Within r²SCAN+rVV10, PtGe6Se3Te4 (space group R3m) is found to have a volume per atom of 24 Å³ per atom.
Ti7Cu (space group I4/mmm) was studied in PET-OMat-S (machine-learned potential), where its frequency of the lowest Γ-point optical mode (negative values denote imaginary frequencies) equals 101.1 1/cm.
Within MS-PBEl, KSmS2 (space group R-3m) is found to have an average DOS within approximately ±0.2 eV of the Fermi level of 1.030 states/eV per atom, a mean carrier speed at the Fermi energy of 0.584 10⁵ m/s, a spin polarization ratio near the Fermi energy of 100 % and a highest spin moment of any atom of 5.079 μB.
barium silicide (space group P4332) was studied in HSE06, where its formation enthalpy equals -0.4 eV/atom. As measured, BaSi2 (Pnma) has a formation enthalpy of -140 kJ/mol (powder, Knudsen effusion vapour pressures).
Within LDA, elemental chlorine (space group Cmce) (remark: doubtful: it relaxed to a cell whose proportions differ from the given one's by over 8%) is found to have a frequency of the lowest Γ-point optical mode (negative values denote imaginary frequencies) of 32.18 1/cm.
Within PBEsol, MgGeAl2In2Se8 (space group Cm) is found to have a formation enthalpy of -0.6 eV/atom.
Within PBEsol, ScCsSe2 (space group R-3m) is found to have a ρ of 4.969 g/cm³, a mean nearest-neighbour distance of 2.915 Å, a unit-cell parameter a of 3.990 Å, a cell parameter along the c axis of 24.42 Å and a mean bond length between the Sc site and its 6 nearest neighbours of 2.726 Å.
AlNbC2 (space group P4/mmm) was studied in PBEsol, where its volume per atom equals 10 Å³ per atom.
NiTlTe (space group C2/m) was studied in OFR2 (remark: doubtful: it includes the strain energy of another functional's geometry), where its formation enthalpy equals -0.1 eV/atom.
Cr6CSe2 (space group C2/m) was studied in PBEsol, where its ρ equals 7.534 g/cm³, its mean nearest-neighbour distance equals 2.130 Å, its unit-cell parameter a equals 10.70 Å, its lattice constant b equals 2.987 Å, its cell parameter along the c axis equals 6.654 Å and its angle between the a and c axes of the conventional cell equals 92.77 °.
SrHg2InBi (space group C2/m) was studied in PBEsol (remark: doubtful), where its average DOS within approximately ±0.2 eV of the Fermi level equals 0.253 states/eV per atom.
Within HSE06+D3, C4H6S2 (space group P21/c) is found to have a volume per atom of 12 Å³ per atom.
Within r²SCAN+rVV10, C12H12Br2Cl2AuN2 (space group P-1) (-1.2% uniaxial strain along [100]) is found to have an average DOS within approximately ±0.4 eV of the Fermi level of 0.091 states/eV per atom, a total energy per atom referenced to zero strain of 0.063 meV per atom and a uniaxial stress σ (positive in tension) of -0.133 GPa.
Zr8W (space group I4/mmm) was studied in MACE-MPA-0 (machine-learned potential), where its frequency of the lowest Γ-point optical mode (negative values denote imaginary frequencies) equals -36.00 1/cm.
TaCu (space group Pm-3m) was studied in PBEsol, where its spectral reflectance at 589 nm equals 56.45 %, its index of refraction n for 589 nm light equals 2.868, its k at 589 nm equals 3.373 and its index of refraction n for 193 nm light equals 1.579.
Within r2SCAN, TiVMo2N4 (space group P3m1) (cell parameters taken from ZrVMo2N4) is found to have an average DOS within approximately ±0.2 eV of the Fermi level of 0.492 states/eV per atom.